Calculated properties

* cubic ordered In0.75Ga0.25N (P-43m, No. 215): PET-OMat-S (machine-learned potential) volume 14.9 Å³/atom
* perovskite FeTiO3 (Pnma, No. 62), +1% (100) biaxial strain: DFT-PBEsol (remark: not the ground state) volume 9.9 Å³/atom; vs experimental value: unstrained FeTiO3 (R-3): volume 10.53 Å³/atom (diffraction)
* tetragonal V2CN (P4/mmm, No. 123), -0.8% (110) biaxial strain: GFN1-xTB (tight binding) volume 8.4 Å³/atom
* monoclinic Nb5TaN6 (Cm, No. 8), +3% (001) biaxial strain: PET-OMAD-S (machine-learned potential) volume 10.9 Å³/atom
* AuAsZr2O6 (P4/mmm): DFT-PBEsol volume 13.1 Å³/atom
* tetragonal PtCo4Fe5 (P4/mmm, No. 123): DFT (LDA) volume 11.1 Å³/atom
* B2 nickel monoaluminide, +1.6% (110) biaxial strain: DFT-PBEsol volume 12.0 Å³/atom; vs experimental value: unstrained NiAl (Pm-3m): volume 11.96 Å³/atom (diffraction)
* orthorhombic Ni8PtFe3 (Pmmm, No. 47), +1.5% (100) biaxial strain: PET-OMat-S (machine-learned potential) volume 11.6 Å³/atom
* tetragonal MnKCsF4 (I4mm, No. 107): PBEsol+U volume 18.0 Å³/atom
* hexagonal TaC (tantalum carbide) (P63/mmc, No. 194): DFT-PBE volume 13.2 Å³/atom; vs experimental value: TaC (Fm-3m): volume 11.04 Å³/atom (diffraction)
* rock-salt cesium chloride (Fm-3m, No. 225), at 4 GPa: DFT-r2SCAN volume 36.0 Å³/atom; vs experimental value: CsCl (Fm-3m) at ambient pressure: volume 43.24 Å³/atom (diffraction)
* B2 RuAl (Pm-3m, No. 221), [111] axis strained uniaxially by -2%: DFT-PBEsol volume 13.0 Å³/atom; vs experimental value: unstrained RuAl (Pm-3m): volume 13.39 Å³/atom (diffraction)
* cubic ordered AgBr0.75Cl0.25 (Pm-3m, No. 221): DFT-PBE volume 24.3 Å³/atom
* orthorhombic NbTaO5 (Pmm2, No. 25), +1% (100) biaxial strain: SevenNet-0 (machine-learned potential) volume 14.6 Å³/atom
* cubic BiTaCs2S6 (Fm-3m, No. 225): RPBE volume 29.8 Å³/atom
* trigonal AlIn2P2As (P3m1, No. 156): MACE-MPA-0 (machine-learned potential) volume 25.5 Å³/atom
* TaNb2 (Fmmm): PET-MAD-S 1.6 (machine-learned potential) volume 18.2 Å³/atom
* tetragonal ordered Hf0.5Zr0.5GeO4 (I-4m2, No. 119): DFT-PBE volume 12.0 Å³/atom
* orthorhombic ordered Sn0.25Si0.75O2 (Cmmm, No. 65), Cmmm ordering: rigid-ion Morse (force field) volume 9.2 Å³/atom
* monoclinic VNb2N3 (Cm, No. 8), [001] axis strained uniaxially by +3%: DFT-PBE volume 10.4 Å³/atom
* GeC2O6 (C2): DFT-PBE volume 9.3 Å³/atom
* L12 Ru3Nb (Pm-3m, No. 221), at 10 GPa: optB88-vdW volume 14.5 Å³/atom
* orthorhombic ordered Sn0.5Si1.5GeC (Pmm2, No. 25), +1% (001) biaxial strain: MACE-MPA-0 (machine-learned potential) (remark: doubtful: it relaxed to a cell whose proportions differ from the given one's by over 8%) volume 16.7 Å³/atom
* tetragonal Nb2BiLiO6 (P4/mmm, No. 123): DFT-PBE volume 13.1 Å³/atom